Formula; Space group; Functional; Remark; Result; lab value
Lu2Y6Ge3I8; P2/m, no. 10; r2SCAN+rVV10; -; magnetic moment 0.0 Bohr magnetons per atom; -
Ca-Pd-Zn compound CaPdZn; Pnma, no. 62; r²SCAN; -; "volumetric mass density 5.88 g/cc; formation energy ΔEcp relative to the most competing phases -17 meV atom⁻¹; cohesive energy (E_coh) 3.19 eV/atom; electronic density of states at the Fermi level N(EF) 0.37 per eV per atom"; -
CaC3Cl2; P-3m1, no. 164; r2SCAN+rVV10; -; volume 19 Å3/atom; -
half-Heusler HoPtSb; -; GGA-PBE; -; "volumetric mass density 11.16 g/cc; electronic density of states at the Fermi level N(EF) 0.00 per eV per atom"; -
LiLuMgWO6; R3, no. 146; r²SCAN; -; magnetic moment 0.0 Bohr magnetons per atom; -
Hg3C2H2; I213, no. 199; DD-r2SCANH with spin-orbit coupling; -; theoretical VBM–CBM gap 5.5 eV; -
barium magnesium bromide Ba2MgBr6; Fm-3m, no. 225; GGA-PBE; -; "volumetric mass density 4.59 g/cc; formation energy ΔEcp relative to the most competing phases 121 meV atom⁻¹; cohesive energy (E_coh) 3.40 eV/atom"; -
honeycomb Na2IrO3; -; r²SCAN; the magnetic order is undecided; magnetic moment 0.0 Bohr magnetons per atom; -
barium cadmium sulfide BaCdS2; P3m1, no. 156; r²SCAN; -; volume 30 Å3/atom; BaCdS2 (Pnma): volume = 26.38 Å³/atom (diffraction)
lithium vanadium oxide Li3V2O5; P1, no. 1; r2SCAN+U; -; volume 9 Å3/atom; -
Hf-Ta-Sn compound Hf12Ta2Sn; R-3, no. 148; r²SCAN; -; ΔEf 0.1 eV/atom; -
Ba2NbO3N; Cmcm, no. 63; DD-r2SCANH with spin-orbit coupling; -; DD-r2SCANH minimum direct gap minus fundamental gap 0.00 eV; -